Calculations on hafnium substituting for scandium in ScY3O6 [Cmc2_1, #36] (1/4 substitution) with optPBE-vdW (remark: doubtful: it includes the strain energy of another functional's geometry) yield a ΔE_sub of 1.69 eV.
With r²SCAN+SOC, we obtain for the (110) facet of Au3LaSr [Cmcm, #63] (7.9 Å thick film) (remark: doubtful: it includes the strain energy of another functional's geometry) a surface energy σ of 0.90 J/m^2.
With DFT (r2SCAN), we obtain for a (110) film of SnVTi2 (thickness t ≈ 12 Å (ordered-cell indices), Si substitution at the outermost Sn sites) an electron spin polarization in an energy window around EF of -29.94 % and a maximum atom-resolved spin moment of 2.277 μB.
With DFT-PBEsol, we obtain for La substituting for Ba in Ba2SrAu [P4/mmm] (1 in 16) a density of electronic states g(E) within roughly 0.4 eV on either side of the Fermi level of 1.039 states/eV per atom.
With SevenNet-l3i5 (machine-learned potential), we obtain for a neutral selenium vacancy (site 3 of 3) in VW3S5Se3 [P3m1, #156] (relative to the pure elements, supercell of 36 atoms) (remark: doubtful: it includes the strain energy of another functional's geometry) a formation enthalpy of 1.92 eV.
With Hartree-Fock, we obtain for ZnSrC2N4 [P2_1/m, #11] a calculated largest energy gap near the Fermi level of 11.18 eV and a calculated HOMO-LUMO gap of 11.18 eV.
Calculations on the (100) facet of CdC4N2H4Cl2 [C2/m, #12] (11.5 Å thick film) with hybrid DFT (HSE06) yield a calculated minimum direct band gap of 4.018 eV.
Experimentally, MnKF4 (P21/c) has an ordered moment of 2.83 μB (for Mn, 1.5 K, neutron powder diffraction). With PBEsol+U, we obtain for MnKF4 [P2_1/c, #14] a maximum atom-resolved spin moment of 3.841 μB.
With DFT (r2SCAN), we obtain for SnSc8SiGe2S4 [C2/m, #12] a density of electronic states g(E) within roughly 0.4 eV on either side of the Fermi level of 0.305 states/eV per atom.
Calculations on ruthenium substituting for gallium in GaP (1/27 substitution) with DFT (r2SCAN) (remark: doubtful: the moment doesn't fit the electron count, so bands are partly filled on this k-mesh) yield a net magnetic moment of the simulation cell (spin only) of 0.750 μB and a maximum atom-resolved spin moment of 0.363 μB.
Measurements on NbLiO3 (R3c) find a band gap of 3.9 eV. Calculations on ferroelectric NbLiO3 [R3c, #161] with evGW@r²SCAN yield a calculated largest energy gap near the Fermi level of 5.833 eV and a calculated HOMO-LUMO gap of 5.833 eV.
With hybrid DFT (HSE06), we obtain for Ca4Sb2S [I-42d, #122] a calculated largest energy gap near the Fermi level of 1.736 eV and a calculated HOMO-LUMO gap of 1.736 eV.
Calculations on As substituting for Sn (site 1 of 4) in Sn2Ge3 [Cm] (1 in 12) with hybrid DFT (HSE06) yield a ΔE_sub of 0.59 eV.
With hybrid DFT (HSE06), we obtain for the (010) facet of Bi2Pb2RbCs [Imm2, #44] (7.0 Å thick film) an ionisation energy of 3.66 eV.
With DFT-PBEsol, we obtain for Al2PSb [Pmc21] a formation energy of -0.29 eV per atom.
With hybrid DFT (HSE06), we obtain for the (100) facet of Sn2CaTe3 [Immm, #71] (11.2 Å thick film) (remark: doubtful) a surface energy σ of 0.38 J/m^2.
Calculations on the (11-20) facet of Cu2CaAs2 [P-3m1, #164] (4.0 Å thick film) with DFT-PBEsol yield a density of electronic states g(E) within roughly 0.2 eV on either side of the Fermi level of 0.625 states/eV per atom.
Calculations on Pd3B2 [R-3c] with DFT-PBEsol yield a density of electronic states g(E) within roughly 0.4 eV on either side of the Fermi level of 0.186 states/eV per atom and a Γ-point frequency of the computational cell's topmost phonon branch of 575.3 cm^-1.
Calculations on bismuth substituting for germanium (site 8 of 12) in ordered Sn0.125Ge0.75Si0.125 [P3m1, #156] (1/36 substitution) with DFT (r2SCAN) yield a calculated HOMO-LUMO gap of 0.000 eV.
Calculations on Zr4SnC2As [P-6m2] with BEEF-vdW yield a density of electronic states g(E) within roughly 0.4 eV on either side of the Fermi level of 0.376 states/eV per atom.
Calculations on Ca3SiO4Br2 [P-1, #2] with MACE-MPA-0 (machine-learned potential) yield a V/N of 18.5 Å³/atom.
With DFT-PBEsol, we obtain for the (11-20) facet of ordered Sn0.25Ge0.75 [R-3, #148] (15.5 Å thick film) a density of electronic states g(E) within roughly 0.2 eV on either side of the Fermi level of 0.332 states/eV per atom.
Calculations on the neutral nitrogen self-interstitial in Ga4NPAs2 [P-4m2, #115] (cell size N_atoms = 32) with DFT (LDA) yield a net magnetic moment of the simulation cell (spin only) of 0.926 μB and a maximum atom-resolved spin moment of 0.345 μB.
Calculations on the (101) facet of Ga4La9 [I4/m, #87] (9.3 Å thick film) with r²SCAN+D3(BJ)+SOC yield a vacuum work function of 2.50 eV.